Computed values

## yttrium indium nitride (YInN2) (P4/nmm, #129), (100) surface plane, d_slab = 6.9 Å
DFT-PBEsol results
conduction band minimum below the vacuum level: 3.50 eV

## cadmium mercury telluride (CdHgTe2) (P3m1, #156), (11-20) surface plane, d_slab = 9.2 Å
DFT (r2SCAN) results
conduction band minimum below the vacuum level: 3.99 eV

## Ga2SeS (R3m, #160), 2D form, 1L nanosheet
DFT (LDA) results
remark: doubtful
conduction band minimum below the vacuum level: 4.33 eV

## Sn2GeSe6, 2D form
DFT-PBEsol results
conduction band minimum below the vacuum level: 5.45 eV

## Sn2SSe (P21/m, #11), 2D form, 2-layer-thick film
HSE06@PBE results
conduction band minimum below the vacuum level: 3.44 eV

## NbInP2Br2 (Pm, #6), 2D form, 2-layer-thick film
DFT (r2SCAN) results
remark: doubtful
conduction band minimum below the vacuum level: 5.62 eV

## double perovskite BYNO, (110) surface plane, d_slab = 11.9 Å
PW91 results
conduction band minimum below the vacuum level: 2.08 eV

## Zn2SSe (P3m1), (11-20) surface, 7.8 Å film
DFT (LDA) results
conduction band minimum below the vacuum level: 3.87 eV

## BiSbSeTe2 (R3m, #160), 2D form, 3-layer-thick film
PBE+D3(BJ) results
remark: doubtful
conduction band minimum below the vacuum level: 4.12 eV

## KMgBi (P4/nmm), (100) surface, 12.2 Å film
BLYP results
conduction band minimum below the vacuum level: 2.54 eV

## CaFe2PAs (I4mm), (100) surface, 3.9 Å film
DFT-PBE results
remark: doubtful
conduction band minimum below the vacuum level: 4.64 eV

## ferruccite (NaBF4) (Cmcm), (001) surface, 10.3 Å film
DFT-PBEsol results
conduction band minimum below the vacuum level: 1.51 eV

## cadmium mercury telluride (CdHg4Te5) (R3m, #160), (11-20) surface plane, d_slab = 6.9 Å
DFT (LDA) results
conduction band minimum below the vacuum level: 4.10 eV

## BaSnF4 (P4/nmm), sheet, 1 layer
HSE06@PBE results
conduction band minimum below the vacuum level: 1.21 eV

## TaVO5 (P21/m), (010) surface, 7.5 Å film
PBE+U results
conduction band minimum below the vacuum level: 4.57 eV

## CuPt-ordered GaAlAs2 (R3m, #160), (11-20) surface plane, d_slab = 10.0 Å
DFT-PBEsol results
conduction band minimum below the vacuum level: 4.47 eV

## MgGeBr6, 2D form
DFT-PBE results
conduction band minimum below the vacuum level: 5.59 eV

## 1T-hafnium diselenide (P-3m1, #164), 2D form, 2-layer-thick film
r2SCAN+rVV10 results
conduction band minimum below the vacuum level: 5.06 eV

## AlGaNAs (P3m1, #156), (11-20) surface plane, d_slab = 3.6 Å
DFT-PBE results
conduction band minimum below the vacuum level: 3.15 eV

## Cd4BeSe2Te3 (Cm, #8), (010) surface plane, d_slab = 8.6 Å
DFT-PBEsol results
conduction band minimum below the vacuum level: 3.92 eV

## MoSeTe (R3m, #160), 2D form, 1L nanosheet
DFT (LDA) results
remark: doubtful
conduction band minimum below the vacuum level: 4.20 eV

## indium aluminum gallium selenide (In4AlGaSe6), 2D form
DFT-PBE results
remark: doubtful
conduction band minimum below the vacuum level: 4.14 eV

## ScY2AlO6 (P-6m2), (11-20) surface, 3.5 Å film
DFT (r2SCAN) results
conduction band minimum below the vacuum level: 2.01 eV

## indium gallium aluminum arsenide (In2GaAl2As5) (R3m, #160), (11-20) surface plane, d_slab = 8.3 Å
DFT-PBEsol results
conduction band minimum below the vacuum level: 4.08 eV

## β-InSe (P63/mmc), sheet, 2 layers
PBE+D3 results
conduction band minimum below the vacuum level: 4.48 eV
measured: InSe (layered, R3m): electron affinity 4.45 eV (few layers)

## Ag2Se (silver selenide) (Cmcm, #63), (100) surface plane, d_slab = 9.0 Å
HSE06@PBE results
conduction band minimum below the vacuum level: 4.60 eV

## cubic germanium telluride, (100) surface plane, d_slab = 18.0 Å
RPBE results
remark: doubtful: the cells may differ in a second way, such as a distortion that only some of them made, so their differences needn't come from the stated change
conduction band minimum below the vacuum level: 3.67 eV
measured: GeTe (R3m): electron affinity 4.2 eV (2e+20 carriers per cm³, from Al-Al2O3-GeTe junction, tunnelling)

## SnSiC2 (P63mc, #186), (11-20) surface plane, d_slab = 5.0 Å
RPBE results
conduction band minimum below the vacuum level: 4.32 eV

## hexagonal cadmium sulfide, (10-10) surface plane, d_slab = 14.5 Å
PBE0@PBE results
conduction band minimum below the vacuum level: 4.05 eV
measured: CdS (P63mc): electron affinity 4.8 eV (single crystal, photoemission)

## wurtzite boron nitride, (11-20) surface plane, d_slab = 10.2 Å
HSEsol results
conduction band minimum below the vacuum level: 2.22 eV
measured: BN (cubic, F-43m): electron affinity -0.3 eV

## cadmium titanium chloride (CdTiCl6) (C2, #5), 2D form, 1L nanosheet
HSEsol results
conduction band minimum below the vacuum level: 5.44 eV

## Sb2Te3 (antimony telluride), 2D form
DFT-PBE results
conduction band minimum below the vacuum level: 4.22 eV